{"formula": "NH4Cu(HSeO3)2Cl", "sg": "Pnma", "xc": "r²SCAN+U", "maximum magnetic moment on an individual atom [μ_B]": 0.72, "μ_0M_s [T]": 0.00, "energy of the lowest non-ferromagnetic order relative to the ferromagnetic state [meV per magnetic atom]": -8}
{"formula": "Y3MnCo8", "sg": "R-3m", "xc": "DFT-r2SCAN", "maximum magnetic moment on an individual atom [μ_B]": 3.25, "μ_0M_s [T]": 0.90, "magnitude of the spin polarization at the Fermi level [%]": 63, "energy of the lowest non-ferromagnetic order relative to the ferromagnetic state [meV per magnetic atom]": 63}
{"formula": "GaMo4Se4S4", "sg": "#216", "xc": "DFT-r2SCAN", "remark": "the magnetic order is undecided", "maximum magnetic moment on an individual atom [μ_B]": 0.18, "μ_0M_s [T]": 0.05, "energy of the lowest non-ferromagnetic order relative to the ferromagnetic state [meV per magnetic atom]": 0.0}
{"formula": "isoferroplatinum (FePt3)", "expt.": "ordered moment 3.3 μB (Cu3Au type, for Fe, 0 K, saturation moment); FePt3 (disordered fcc, Fm-3m): saturation moment per atom 1 μB (disordered by cold working, low temperature)", "xc": "DFT-r2SCAN", "maximum magnetic moment on an individual atom [μ_B]": 3.61, "μ_0M_s [T]": 0.00, "magnitude of the spin polarization at the Fermi level [%]": 0.00, "energy of the lowest non-ferromagnetic order relative to the ferromagnetic state [meV per magnetic atom]": -36}
{"formula": "lithium manganese(III) oxide (LiMnO2)", "sg": "#59", "expt.": "ordered moment 3.69 μB (for Mn, at 11 K, by neutron diffraction, on a powder)", "xc": "r²SCAN+U", "maximum magnetic moment on an individual atom [μ_B]": 3.27, "μ_0M_s [T]": 0.00, "energy of the lowest non-ferromagnetic order relative to the ferromagnetic state [meV per magnetic atom]": -93}
{"formula": "MnAl2O4 spinel", "sg": "Fd-3m", "expt.": "ordered moment 3.7 μB (spinel, for Mn, neutron diffraction)", "xc": "r²SCAN+U", "maximum magnetic moment on an individual atom [μ_B]": 4.01, "μ_0M_s [T]": 0.00, "energy of the lowest non-ferromagnetic order relative to the ferromagnetic state [meV per magnetic atom]": -28}
{"formula": "Ce5Ti2O12", "sg": "C2/m", "xc": "DFT-r2SCAN", "remark": "the magnetic order is undecided", "maximum magnetic moment on an individual atom [μ_B]": 0.85, "μ_0M_s [T]": 0.17, "magnitude of the spin polarization at the Fermi level [%]": 99, "energy of the lowest non-ferromagnetic order relative to the ferromagnetic state [meV per magnetic atom]": 1}
{"formula": "τ-Nb2Co21B6", "xc": "DFT-r2SCAN", "maximum magnetic moment on an individual atom [μ_B]": 2.10, "μ_0M_s [T]": 1.02, "magnitude of the spin polarization at the Fermi level [%]": 39, "energy of the lowest non-ferromagnetic order relative to the ferromagnetic state [meV per magnetic atom]": 18}
{"formula": "Fe15GaGe4", "sg": "#166", "xc": "DFT-r2SCAN", "maximum magnetic moment on an individual atom [μ_B]": 2.72, "μ_0M_s [T]": 1.77, "magnitude of the spin polarization at the Fermi level [%]": 54, "energy of the lowest non-ferromagnetic order relative to the ferromagnetic state [meV per magnetic atom]": 28}
{"formula": "Ta6Fe7", "sg": "#166", "xc": "r²SCAN+rVV10", "maximum magnetic moment on an individual atom [μ_B]": 2.56, "μ_0M_s [T]": 0.00, "magnitude of the spin polarization at the Fermi level [%]": 0.00, "energy of the lowest non-ferromagnetic order relative to the ferromagnetic state [meV per magnetic atom]": -15}
{"formula": "Fe4Al", "sg": "I4/m", "xc": "DFT-r2SCAN", "maximum magnetic moment on an individual atom [μ_B]": 2.69, "μ_0M_s [T]": 1.95, "magnitude of the spin polarization at the Fermi level [%]": 49, "energy of the lowest non-ferromagnetic order relative to the ferromagnetic state [meV per magnetic atom]": 177}
{"formula": "double perovskite barium manganese tungstate", "expt.": "ordered moment 4.5 μB (cubic double perovskite, for Mn, 2 K, neutron powder diffraction)", "xc": "r²SCAN+U", "maximum magnetic moment on an individual atom [μ_B]": 4.24, "μ_0M_s [T]": 0.00, "energy of the lowest non-ferromagnetic order relative to the ferromagnetic state [meV per magnetic atom]": -8}
{"formula": "CrTa3S6", "sg": "#182", "expt.": "saturation moment per atom 0.28 μB (magnetometry)", "xc": "r²SCAN+rVV10", "maximum magnetic moment on an individual atom [μ_B]": 2.82, "μ_0M_s [T]": 0.20, "magnitude of the spin polarization at the Fermi level [%]": 88, "energy of the lowest non-ferromagnetic order relative to the ferromagnetic state [meV per magnetic atom]": 21}
{"formula": "Re3Fe", "sg": "P63/mmc", "xc": "DFT-r2SCAN", "remark": "the magnetic order is undecided", "maximum magnetic moment on an individual atom [μ_B]": 2.27, "μ_0M_s [T]": 0.37, "magnitude of the spin polarization at the Fermi level [%]": 59}
{"formula": "GdTiTaO6", "sg": "P312", "xc": "r²SCAN+U", "remark": "the magnetic order is undecided", "maximum magnetic moment on an individual atom [μ_B]": 6.88, "μ_0M_s [T]": 0.71, "energy of the lowest non-ferromagnetic order relative to the ferromagnetic state [meV per magnetic atom]": 0.0}
{"formula": "Ba3NiO4", "sg": "#148", "xc": "DFT-HSE06", "remark": "the magnetic order is undecided", "maximum magnetic moment on an individual atom [μ_B]": 1.49, "μ_0M_s [T]": 0.16, "energy of the lowest non-ferromagnetic order relative to the ferromagnetic state [meV per magnetic atom]": 0.0}
{"formula": "gadolinium vanadate (GdVO4)", "sg": "#141", "xc": "DFT-r2SCAN", "maximum magnetic moment on an individual atom [μ_B]": 6.88, "μ_0M_s [T]": 0.00, "energy of the lowest non-ferromagnetic order relative to the ferromagnetic state [meV per magnetic atom]": -1}
{"formula": "VMn2B4", "sg": "Immm", "xc": "DFT-r2SCAN", "maximum magnetic moment on an individual atom [μ_B]": 2.29, "μ_0M_s [T]": 0.93, "magnitude of the spin polarization at the Fermi level [%]": 19, "energy of the lowest non-ferromagnetic order relative to the ferromagnetic state [meV per magnetic atom]": 61}
{"formula": "ZrTi2Sb", "sg": "#63", "xc": "DFT-r2SCAN", "maximum magnetic moment on an individual atom [μ_B]": 0.71, "μ_0M_s [T]": 0.00, "magnitude of the spin polarization at the Fermi level [%]": 0.00, "energy of the lowest non-ferromagnetic order relative to the ferromagnetic state [meV per magnetic atom]": -28}
{"formula": "Tb2Fe3Al", "sg": "#4", "xc": "DFT-r2SCAN", "remark": "4f moments left out", "maximum magnetic moment on an individual atom [μ_B]": 2.66, "μ_0M_s [T]": 0.00, "magnitude of the spin polarization at the Fermi level [%]": 0.00, "energy of the lowest non-ferromagnetic order relative to the ferromagnetic state [meV per magnetic atom]": -24}
{"formula": "GdAgTe2", "sg": "#113", "xc": "DFT-r2SCAN", "maximum magnetic moment on an individual atom [μ_B]": 7.02, "μ_0M_s [T]": 0.00, "energy of the lowest non-ferromagnetic order relative to the ferromagnetic state [meV per magnetic atom]": -1}
{"formula": "nickel tellurite (NiTeO3)", "sg": "#148", "expt.": "NiTeO3 (Pnma): ordered moment 1.88 μB (for Ni, along b, 2.5 K, neutron powder diffraction)", "xc": "r²SCAN+U", "maximum magnetic moment on an individual atom [μ_B]": 1.70, "μ_0M_s [T]": 0.00, "energy of the lowest non-ferromagnetic order relative to the ferromagnetic state [meV per magnetic atom]": -9}
{"formula": "Pt5Ag", "sg": "#123", "xc": "DFT-r2SCAN", "remark": "the magnetic order is undecided", "maximum magnetic moment on an individual atom [μ_B]": 0.23, "μ_0M_s [T]": 0.09, "magnitude of the spin polarization at the Fermi level [%]": 8, "energy of the lowest non-ferromagnetic order relative to the ferromagnetic state [meV per magnetic atom]": 1}
{"formula": "MnPtTeO6", "sg": "#163", "xc": "r²SCAN+U", "maximum magnetic moment on an individual atom [μ_B]": 4.30, "μ_0M_s [T]": 0.00, "energy of the lowest non-ferromagnetic order relative to the ferromagnetic state [meV per magnetic atom]": -6}